First-principles data

Compound & Symmetry & Functional & Remark & Result & measured \\
\hline
trigonal WMo2Te2Se4 & P3m1, trigonal & r²SCAN+rVV10 & - & 5d orbital population per W atom (occupied states) 5.3; occupied W 5d band centre relative to the VBM -2.42 eV; 4d orbital population per Mo atom (occupied states) 5.2; occupied Mo 4d band centre relative to the VBM -3.30 eV; 5s orbital population per Te atom (occupied states) 1.8; occupied Te 5s band centre relative to the VBM -11.37 eV & - \\
hexagonal Zr6RhSb2 & P-62m, hexagonal & DFT-r2SCAN & - & shear modulus of elasticity 67.5 GPa; Young's modulus of elasticity 171 GPa; Poisson ratio (ν) 0.27; volumetric mass density 7.58 g/cm3; B 123 GPa; universal anisotropy 0.08 & - \\
Ba3RhBi & Pm-3m & r²SCAN+rVV10 & - & Fermi-level DOS projected onto Ba 5d orbitals (per eV per Ba atom) 0.18; Fermi-level DOS projected onto Rh 4d orbitals (per eV per Rh atom) 0.12; Fermi-level DOS projected onto Bi 6s orbitals (per eV per Bi atom) 0.001; Fermi-level DOS projected onto Bi 6p orbitals (per eV per Bi atom) 0.050 & - \\
orthorhombic Ca2InGe & Amm2, orthorhombic & DFT-r2SCAN & - & Ge quadrupolar coupling magnitude 19.1 MHz; Ge NQR frequency ν_NQR (highest line) 3.08 MHz & - \\
tetragonal La3CrN5 & I4/mcm, tetragonal & DFT-r2SCAN & - & in-plane (ab) hole effective mass 0.68 m0; hole effective mass along c 4.0 m0 & - \\
C2H3Cl3 & Pnma & r²SCAN+rVV10 & - & energy separation between the two highest valence bands 0.00 eV & - \\
monoclinic C6H4Cl2O2S & P21/c, monoclinic & r²SCAN+rVV10 & - & average Bader charge of C 0.33 e; average Bader charge of H 0.08 e; average Bader charge of O -1.14 e; average Bader charge of S 0.37 e; average Bader charge of Cl -0.20 e & - \\
rhombohedral Ba2CePoO6 & R-3, rhombohedral & DFT-r2SCAN & - & EFG Vzz (Po) -0.35 ×10²¹ V/m²; EFG asymmetry parameter η at the Po site 0.00; EFG Vzz (O) 3.69 ×10²¹ V/m²; EFG asymmetry parameter η at the O site 0.38; O quadrupolar coupling magnitude 2.29 MHz; O NQR frequency ν_NQR (highest line) 0.667 MHz & - \\
triclinic Au(O2)F4 & P-1, triclinic & r²SCAN+rVV10 shifted to the HSE06 gap & - & n(0) 2.45; high-frequency dielectric constant 6.02; optical anisotropy Δn in the long-wavelength limit 1.342; 589 nm birefringence 1.221; direct absorption edge (α = 1 μm⁻¹) 1.30 eV; calculated offset of the absorption onset above the band gap 0.09 eV & - \\
tetragonal CrIr2Zn & P4/mmm, tetragonal & DFT-r2SCAN & - & net spin moment 0.00 μ_B/atom & - \\
tetragonal RbNbO3 (rubidium niobate) & P4mm, tetragonal & r²SCAN shifted to the HSE06 gap & - & refractive index for 589 nm light polarised normal to the c axis 2.05; index of refraction along c at a wavelength of 589 nm 1.95 & - \\
tetragonal ScNi2Ge2Si & I4/mmm, tetragonal & DFT-r2SCAN & - & average Bader charge of Sc 1.64 e; average Bader charge of Ni -0.72 e; average Bader charge of Ge -0.06 e; average Bader charge of Si -0.08 e & - \\
tetragonal Ca2Ir3AuGa4 & P-4m2, tetragonal & DFT-r2SCAN & - & calculated Eg^SOC 0.00 eV & - \\
Rb2Nd2ZrSe6 & C2/m & r²SCAN+rVV10 & 4f levels left out & calculated band gap 1.79 eV & - \\
monoclinic CaMgSi2O6 (calcium magnesium disilicate) & C2/c, monoclinic & DFT-r2SCAN & - & ratio of bulk modulus to shear modulus 1.61; P-wave velocity VP 7.10 km/s; transverse speed of sound 4.14 km/s; vm 4.59 km/s; θD 590 K; minimum lattice thermal conductivity 1.6 W/(m·K) & longitudinal speed of sound 7.7 km/s (diopside), transverse speed of sound 4.51 km/s (pyroxene (diopside)), mean speed of sound 4.989 km/s (measured elastic constants), Debye temperature 668 K (single crystal, from elastic constants, mean sound speed from measured single-crystal elastic constants) \\
tetragonal La3Zn2In & P4/mmm, tetragonal & DFT-r2SCAN & - & reflectivity for light of wavelength 450 nm 60 %; reflectivity for light of wavelength 550 nm 63 %; reflectivity for light of wavelength 633 nm 57 %; reflectivity for light of wavelength 650 nm 57 % & - \\
monoclinic Co2VTe6 & C2/m, monoclinic & r²SCAN+rVV10 & - & EFG Vzz (Co) 1.55 ×10²¹ V/m²; EFG asymmetry parameter η at the Co site 0.39; Co quadrupolar coupling magnitude 15.7 MHz; Co NQR frequency ν_NQR (highest line) 3.32 MHz; EFG Vzz (V) -2.97 ×10²¹ V/m²; EFG asymmetry parameter η at the V site 0.86 & - \\
tetragonal V2RhPt9 & P4/mmm, tetragonal & DFT-r2SCAN & - & stiffness matrix element C11 358 GPa; stiffness matrix element C12 204 GPa; stiffness matrix element C13 199 GPa; stiffness matrix element C33 362 GPa; stiffness matrix element C44 124 GPa; stiffness matrix element C66 139 GPa & - \\
Sc3CoAg & Fmmm & DFT-r2SCAN & - & resistivity–mean free path product along the worst axis 31.5 ×10⁻¹⁶ Ω m² & - \\
tetragonal Nb4WMn5 & P4/mmm, tetragonal & DFT-r2SCAN & - & formation energy per atom 0.07 eV per atom & - \\
tetragonal Ca4NpN5 & I4/m, tetragonal & r²SCAN shifted to the HSE06 gap & - & refractive index for 589 nm light polarised normal to the c axis 2.68; index of refraction along c at a wavelength of 589 nm 2.65 & - \\
monoclinic KCrP2Se5S2 & C2, monoclinic & r²SCAN+rVV10 & - & m*h (∥ [101]) 2.5 m0; effective hole mass 16° away from the [10−1] direction 12 m0; b-axis hole mass mh,b 14 m0 & - \\
orthorhombic YBiPdSe3 & Cmcm, orthorhombic & r²SCAN+rVV10 & - & resistivity–mean free path product along the worst axis 688 ×10⁻¹⁶ Ω m² & - \\
monoclinic Ba3Mg7Sn4 & C2/m, monoclinic & DFT-r2SCAN & metallic, and in good metals electrons carry most of the heat & ratio of bulk modulus to shear modulus 1.38; P-wave velocity VP 4.11 km/s; transverse speed of sound 2.49 km/s; vm 2.76 km/s; θD 266 K; minimum lattice thermal conductivity 0.53 W/(m·K) & - \\
orthorhombic dicalcium stannide & - & DFT-r2SCAN & - & formation energy per atom -0.77 eV per atom & - \\
tetragonal SrCaPd5Ge2 & P4/mmm, tetragonal & DFT-r2SCAN & - & Fermi-level DOS projected onto Sr 4d orbitals (per eV per Sr atom) 0.30; Fermi-level DOS projected onto Ca 3d orbitals (per eV per Ca atom) 0.39; Fermi-level DOS projected onto Pd 4d orbitals (per eV per Pd atom) 0.24; Fermi-level DOS projected onto Ge 4s orbitals (per eV per Ge atom) 0.052; Fermi-level DOS projected onto Ge 4p orbitals (per eV per Ge atom) 0.58 & - \\
tetragonal Mg3As2 (trimagnesium diarsenide) & P42/nmc, tetragonal & r²SCAN shifted to the HSE06 gap & - & refractive index for 589 nm light polarised normal to the c axis 3.03; index of refraction along c at a wavelength of 589 nm 3.01 & - \\
C7H8FNO2S & P21/c & r²SCAN+rVV10 & - & electron effective mass m* 2.20 m0 & - \\
rhombohedral Yb2PI & R-3m, rhombohedral & r²SCAN+rVV10 & - & shortest Yb–P distance 2.79 Å; shortest Yb–I distance 3.24 Å & - \\
cubic Cu3PSe4 (copper selenophosphate) & P-43m, cubic & DFT-r2SCAN & - & EFG Vzz (Cu) 4.40 ×10²¹ V/m²; EFG asymmetry parameter η at the Cu site 0.00; Cu quadrupolar coupling magnitude 23.4 MHz; Cu NQR frequency ν_NQR (highest line) 11.7 MHz; EFG Vzz (P) 0.00 ×10²¹ V/m²; EFG Vzz (Se) 43.3 ×10²¹ V/m² & - \\
triclinic Ag2HgNpO6 & P-1, triclinic & DFT-r2SCAN & - & electron DOS effective mass 6.0 m0; effective DOS Nc (T = 300 K) 3.7e+20 cm⁻³; energy of the next same-spin conduction band above the lowest conduction band 0.29 eV; effective mass (holes) 2.9 m0; hole density-of-states effective mass 4.3 m0; effective density of states in the valence band at room temperature 2.2e+20 cm⁻³ & - \\
Sr3Pt2In3 & C2/m & DFT-r2SCAN & - & DOS(EF) 0.43 per eV per atom & - \\